Computed values

Calculations on K<sub>3</sub>AgBr<sub>3</sub>I (space group Cm, #8) with PBEsol yield an ε(0) of 6.5.
With HSE06, we obtain for CsLaO<sub>2</sub> (space group P6<sub>3</sub>/mmc, #194) an enthalpy of formation of -2.61 eV atom⁻¹.
Calculations on Pt2NiAl3 (space group R3m) (+1% biaxial strain in the (11-20) plane) with SevenNet-l3i5 (machine-learned potential) yield a strain energy of 0.141 meV per atom and a mean in-plane stress σ<sub>∥</sub> (positive = tensile) of 0.135 GPa.
With HSE06, we obtain for TiIrRhAl (space group I-4m2, #119) a volume of 14.0 A^3/atom.
Calculations on Cs<sub>2</sub>RbCl<sub>3</sub> (space group P-3m1, #164) with HSE06 yield a computed minimum vertical band gap of 6.154 eV.
Calculations on chalcopyrite CuGaSe<sub>2</sub> (+0.75% isotropic strain within the (110) plane) with r2SCAN yield a (110) out-of-plane strain of -0.538 %.
Calculations on Sn<sub>2</sub>O<sub>3</sub> (space group C2/m, #12) with r2SCAN+rVV10 yield an enthalpy of formation of -1.64 eV atom⁻¹.
Calculations on ZnAl<sub>2</sub>SeS<sub>3</sub> (space group Cm, #8) with PET-OMat-S (machine-learned potential) yield a volume of 21.9 A^3/atom.
With PBEsol, we obtain for Y2GeO5 (space group Cmc21) (-1% biaxial strain in the (001) plane) a volume of 13.0 A^3/atom. In experiments on unstrained Y2GeO5 (C2/c), the volume is 14.09 Å³/atom (300 K, diffraction).
Calculations on SiO<sub>2</sub> (space group P-3m1, #164) with vdW-DF-cx (remark: without LO-TO splitting) yield a highest-frequency Γ mode without LO–TO splitting of 834 cm-1. Experiment gives SiO2 (rutile (stishovite), P42/mnm) a highest zone-centre phonon of 967 cm⁻¹ (Raman scattering).
With PBEsol, we obtain for SnSi<sub>3</sub> (space group Cm, #8) a volume of 23.2 A^3/atom.
With OFR2, we obtain for Sn<sub>2</sub>As<sub>2</sub>Te<sub>5</sub> (space group Cm, #8) (remark: doubtful: it includes the strain energy of another functional's geometry) an enthalpy of formation of -0.07 eV atom⁻¹.
Calculations on GaCoF<sub>6</sub> (space group R-3, #148) with r2SCAN (remark: doubtful: the run may have ended in a false, metastable or unconverged electronic or spin state; without LO-TO splitting) yield a highest-frequency Γ mode without LO–TO splitting of 641 cm-1.
Calculations on VNi (space group P2<sub>1</sub>/m, #11) with CHGNet 0.3.0 (machine-learned potential) yield a volume of 11.9 A^3/atom.
With r2SCAN, we obtain for Ag<sub>2</sub>Al<sub>2</sub>SSe<sub>3</sub> (space group C2, #5) a min. S–1NN distance of 2.271 Å and a longest S bond length in the first coordination shell of 2.544 Å.
With r2SCAN, we obtain for Au<sub>2</sub>CuAgIn<sub>8</sub> (space group I4/mmm, #139) a volume of 23.0 A^3/atom.
With TM, we obtain for BaSr<sub>3</sub>O<sub>3</sub> (space group R3m, #160) a volume of 27.6 A^3/atom.
With OFR2, we obtain for Ge<sub>2</sub>PtS<sub>6</sub> (space group C2/m, #12) a hole effective mass (harmonic mean over directions) of 0.665 m_0.
With HSE06, we obtain for MnCo (space group Pmma, #51) (+1% isotropic strain within the (001) plane) a N(E) within ~0.2 eV of E<sub>F</sub> of 0.441 states/eV per atom, an average Fermi velocity of 5.650 10⁵ m/s, a strain energy of 4.194 meV per atom and a mean in-plane stress σ<sub>∥</sub> (positive = tensile) of 6.564 GPa.
Calculations on Ba<sub>3</sub>BrCl<sub>5</sub> (space group Amm2, #38) with TASK yield an electron band mass of 0.70 m_0.
Calculations on PtTi2S3Se3 (space group P3m1) with SCAN+rVV10 yield a volume of 20.7 A^3/atom.
Calculations on BeAg₂TiS₄ (space group I-42m) (ε_[100] = -1%, uniaxial) with r2SCAN+rVV10 yield a strain energy of 0.222 meV per atom and a stress along the uniaxial loading direction (positive for tension) of -0.349 GPa.
Calculations on LaCu<sub>3</sub> (space group R-3m, #166) with r2SCAN yield a ρ<sub>ab</sub> (phonon-limited, 300 K) of 24.80 μΩ-cm, a phonon contribution to the c-axis resistivity at 300 K of 67.34 μΩ-cm, an electron-phonon coupling constant λ of 0.559 and an electronic MFP λ<sub>e</sub> (T = 300 K) of 4.181 nm.
With optB88-vdW, we obtain for Hf<sub>2</sub>Sn (space group Cmmm, #65) (remark: without LO-TO splitting) a highest-frequency Γ mode without LO–TO splitting of 164 cm-1.